Computed values

Rb2K2AuICl2 (P2/m); DFT (r2SCAN); energy of formation: -1.61 eV/atom
K2RbOBr (P4/mmm); DFT (LDA); energy of formation: -1.66 eV/atom
CaLa2Te3 (P-3m1); r2SCAN+SOC; volume: 33.7 Å³/atom
MnS (I-4m2); PET-OMat-S (machine-learned potential) (remark: doubtful); volume: 22.6 Å³/atom; vs observed: MnS (F-43m): volume = 21.95 Å³/atom (diffraction)
TiTaCo2Si2 (Amm2), ε_biax = -3.6% in the (010) plane; rev-vdW-DF2; volume: 13.0 Å³/atom
Ba2CoGa (R3m); DFT (r2SCAN) (remark: without LO-TO splitting); top optical phonon: 186 cm-1
Cs2LiSbCl6 (Fm-3m), fixed Cs2LiYCl6 cell; hybrid DFT (HSE06); calculated smallest direct gap: 4.155 eV
KHBrI (Pm); PET-MAD-S 1.6 (machine-learned potential); lowest optical phonon at the zone centre (negative if imaginary): 39.68 cm⁻¹
NaAg3Sr2S4 (Cm); PET-OMat-S (machine-learned potential); bulk modulus: 48 GPa
double perovskite Sr2AlTaO6 (Fm-3m), +1.2% axial strain in the [001] direction; DFT (r2SCAN); energy relative to the unstrained cell: 1.306 meV/atom; uniaxial stress, positive in tension: 2.899 GPa
V5Si (R-3m); DFT (PBEsol) (remark: doubtful: the cells may differ in a second way, such as a distortion that only some of them made, so their differences needn't come from the stated change; without LO-TO splitting); top optical phonon: 536 cm-1
MnAl2 (P4/mmm); PBEsol+DMFT; largest lasting moment of a d shell in the paramagnet: 1.319 μB; largest instantaneous moment of a d shell: 2.284 μB; mass enhancement of the quasiparticles: 2.861
HfV3Pt4 (I4mm); DFT (r2SCAN); energy of formation: -0.54 eV/atom
In3AlP2Sb2 (P3m1); MACE-MPA-0 (machine-learned potential) (remark: without LO-TO splitting); top optical phonon: 392 cm-1
Ga3NP2 (Imm2), ε_biax = -0.8% in the (001) plane; MS-PBEl; calculated band gap: 0.55 eV
Hf6Mn3NiIr2 (Immm); MACE-MPA-0 (machine-learned potential); energy of formation: -0.53 eV/atom
ordered Zr2.5Ti0.5Sn (I4/mmm); DFT (PBEsol); density of states within about 0.4 eV of the Fermi level: 1.257 states/eV per atom; shear modulus (Hill average): 31.56 GPa; Young's modulus (Hill average): 86.42 GPa; highest zone-centre vibration of the computed cell: 212.8 cm⁻¹; energy of mixing from Ti3Sn and Zr3Sn in the Pm-3m structure: 17.20 meV/atom; Poisson's ratio (Hill average): 0.369
Hf4Si2AsPTe4 (I-42m); HSE12s; calculated band gap: 0.00 eV
Cs4AsI (R-3m); PET-OMat-S (machine-learned potential); volume: 61.5 Å³/atom
MgVO3 (Cmcm), -3% axial strain in the [001] direction; DFT (PBEsol); volume: 13.6 Å³/atom; vs observed: unstrained MgVO3 (Cmmm): volume = 13.88 Å³/atom (diffraction)
chalcopyrite BeSiN2, ε_biax = +1.5% in the (100) plane; DFT (PBEsol); volume: 8.5 Å³/atom; vs observed: unstrained BeSiN2 (Pna21): volume = 8.36 Å³/atom (diffraction)
Sc4TiVNi6 (C2/m), at 15 GPa; vdW-DF-C09; volume: 13.1 Å³/atom
InBi2AsTa4O16 (P1); DFT (PBEsol); shear modulus (Hill average): 61.17 GPa; Young's modulus (Hill average): 156.3 GPa; highest zone-centre vibration of the computed cell: 889.6 cm⁻¹; energy of mixing from InBiTa2O8 and BiAsTa2O8 in the P-1 structure: 5.862 meV/atom; Poisson's ratio (Hill average): 0.278; longitudinal speed of sound in a polycrystal: 4.815 km/s
delta-Pd2Al3; DFT (r2SCAN); energy of formation: -0.81 eV/atom